Simulation summary

InVO4 (indium vanadium oxide) in I4_1/a by hybrid DFT (HSE06) → median energy of the optical transitions 7.569 eV
CeCuSi (cerium copper silicide) in P6_3/mmc by DFT-PBEsol → volume 19.1 Å³/atom [expt.: volume = 20.44 Å³/atom (diffraction)]
intermetallic MnPdAl2 in P4/mmm by BEEF-vdW → formation energy -0.56 eV/atom
MnFeIr4Co2 in Pmmm, 1 + 1 superlattice by hybrid DFT (HSE06) (remark: doubtful: it includes the strain energy of another functional's geometry) → formation energy -0.02 eV/atom
PbSeS in P2_12_12, superlattice, 2/2 stacking by rSCAN → onset of strong absorption (10 per μm) 1.415 eV, reflectance at 589 nm 29.86 %, refractive index at 589 nm 3.224, extinction coefficient at 589 nm 0.738, refractive index at 193 nm 1.468, extinction coefficient at 193 nm 1.799
intermetallic TaNbIr6 in P-3m1, superlattice, 2/2 stacking by hybrid DFT (HSE06) (remark: doubtful: it includes the strain energy of another functional's geometry) → formation energy -0.83 eV/atom
Cu2C2N2SeS in Pc, superlattice, 2/2 stacking by DFT-PBEsol (remark: doubtful) → electron effective mass 0.54 m_e
CrP (chromium phosphide) in P6_3/mmc by DFT (r2SCAN) → formation energy -0.41 eV/atom [expt.: CrP (Pnma): formation enthalpy = -106.7 kJ/mol (298 K, relative to red phosphorus)]